First-principles data

1. Au7Ag6 [R-3m], (10-11) surface, 4.6 Å film: vdW-DF-C09 work function 4.86 eV
2. Na2SrO2 [P-3m1]: DFT-PBEsol energy of formation -1.84 eV per atom
3. tetragonal intermetallic Sc3Pd2Cu [P4/mmm, tetragonal]: PBEsol+DMFT largest lasting moment of a d shell in the paramagnet 0.006 μB, largest instantaneous moment of a d shell 0.738 μB, mass enhancement of the quasiparticles 1.003
4. indium(III) antimonide-IV [Cmcm, orthorhombic]: MN15-L density of states within about 0.4 eV of the Fermi level 0.349 states/eV per atom
5. monoclinic Ag2CdGeSe3Te(010) slab [Cm, monoclinic], 12.6 Å slab: DFT-HSE06 calculated band gap 1.63 eV
6. tetragonal chromium palladium telluride (CrPd14Te) [P4/mmm, tetragonal], neutral Te(Pd) (site 1 of 5), supercell size: 32 atoms: PBEsol+DMFT largest lasting moment of a d shell in the paramagnet 4.398 μB, largest instantaneous moment of a d shell 4.476 μB
7. Po6Bi5AsSe3 [Cm]: PET-MAD-S 1.6+D3(BJ) (machine-learned potential) bulk modulus 31 GPa
8. tetragonal strontium titanium platinum oxide (Sr2TiPtO6) [I4/m, tetragonal], Ga(Pt), 1 of 4 replaced: HISS (remark: doubtful) net spin moment of the cell 1 μB
9. tetragonal magnesium cadmium zinc selenide (Mg3Cd3Zn2Se8) [P-4, tetragonal], In(Cd) (site 2 of 2), 1 of 6 replaced: optB88-vdW (remark: doubtful: it includes the strain energy of another functional's geometry) substitution energy 0.85 eV
10. monoclinic ordered SnS1.5Se0.5 [Cm, monoclinic], ultrathin sheet, layer number N = 1: DFT (LDA) (remark: doubtful) ionization potential 6.63 eV
11. monoclinic La2Ti2O7 (lanthanum dititanate) [C2/m, monoclinic]: DFT-r2SCAN energy of formation -3.56 eV per atom
12. VMo4Ge3 [C2/c]: HSE03 density of states within about 0.4 eV of the Fermi level 0.481 states/eV per atom
13. hexagonal Ba2Zn2SiSn [P-6m2, hexagonal], K(Ba), 1 of 8 replaced: DFT-PBEsol lattice constant a 4.470 Å, lattice constant c 9.801 Å, mean distance from the doped site to its 12 nearest neighbours 3.572 Å, change in volume per atom 0.037 %
14. triclinic Ga13Si2Al5B5As25 [P1, triclinic], close dopant pair: DFT-PBEsol shortest distance between the two Si atoms 3.844 Å
15. cubic NbO (niobium monoxide) [Pm-3m, cubic], Ag(Nb), 1 of 12 replaced: DFT-HSE06 substitution energy 3.76 eV
16. Y2C, (10-11) film, about 9 Å thick, with Sc for the outermost Y: DFT-PBEsol density of states within about 0.2 eV of the Fermi level 0.992 states/eV per atom
17. tetragonal intermetallic TiCoNiCu(110) slab [P4mm, tetragonal], 6.3 Å slab: AM05 density of states within about 0.2 eV of the Fermi level 0.922 states/eV per atom, spin polarisation near the Fermi level -27.30 %, largest spin moment on one atom 0.479 μB
18. TaV2Ni6Zn3 [Cmmm]: PET-OMat-S (machine-learned potential) energy of formation -0.24 eV per atom
19. monoclinic barium calcium ruthenium oxide (BaCa3Ru4O12) [Pm, monoclinic]: SevenNet-0 (machine-learned potential) shear modulus (Hill average) 49.64 GPa, Young's modulus (Hill average) 134.6 GPa, highest zone-centre vibration of the computed cell 517.4 cm⁻¹, energy of mixing from CaRuO3 and BaRuO3 in the Pnma structure 26.98 meV/atom, Poisson's ratio (Hill average) 0.355, longitudinal speed of sound in a polycrystal 6.186 km/s
20. monoclinic rhodium copper selenide (RhCuSe4) [P2/m, monoclinic], Mn(Cu), 1 of 4 replaced: DFT-PBEsol substitution energy -0.51 eV
21. monoclinic intermetallic PtNiCu3 [C2, monoclinic]: DFT-r2SCAN density of states within about 0.4 eV of the Fermi level 0.873 states/eV per atom
22. monoclinic HgCN2 (mercury(II) cyanamide) [P2_1/c, monoclinic]: rVV10 lattice constant a 5.533 Å, lattice constant b 7.097 Å, lattice constant c 6.875 Å, β of the conventional cell 111.1 ° [measured: a = 5.552 Å (diffraction by Liu et al., on the paper's own axes)]
23. rhombohedral CsRbScAgF6 [R3, rhombohedral]: BEEF-vdW (remark: doubtful: the cell and its end members may not have kept one structure) energy of mixing from Rb2ScAgF6 and Cs2ScAgF6 in the R-3 structure 2.729 meV/atom
24. tetragonal CuAl2AsSe2(100) slab [I-4m2, tetragonal], 7.9 Å slab: DFT-HSE06 ionization potential 4.98 eV
25. trigonal rubidium sodium lead arsenide (RbNaPb2As2) [P3m1, trigonal], (11-20) face, 4.3 Å slab: MS1 (remark: doubtful: it includes the strain energy of another functional's geometry) surface energy 0.30 J/m²
26. tetragonal intermetallic ZrTa3Nb4 [P4/mmm, tetragonal]: DFT-r2SCAN lattice constant a 4.709 Å, lattice constant c 6.689 Å
27. cubic intermetallic VRuIrGa(110) slab [F-43m, cubic], 4.2 Å slab: BEEF-vdW (remark: doubtful) largest spin moment on one atom 0.000 μB
28. triclinic intermetallic La3NiCu3 [P-1, triclinic], Ag(Cu) (next to 2 Cu), 1 of 12 replaced: DFT-PBEsol density of states within about 0.4 eV of the Fermi level 0.764 states/eV per atom
29. rhombohedral CaYPS [R3m, rhombohedral]: r²SCAN+rVV10 volume 23.1 Å³ per atom
30. W2RhCo [I4/mmm], Ru substituting for Co, 1 in 8: BEEF-vdW density of states within about 0.4 eV of the Fermi level 0.641 states/eV per atom
31. tetragonal intermetallic ZrAu [P4/nmm, tetragonal], Pd(Au), 1 of 16 replaced: MACE-MPA-0 (machine-learned potential) substitution energy -0.23 eV
32. HfTiIr4Zn2 [P4/mmm], V substituting for Ti, 1 in 4: PET-OMat-S (machine-learned potential) substitution energy 1.32 eV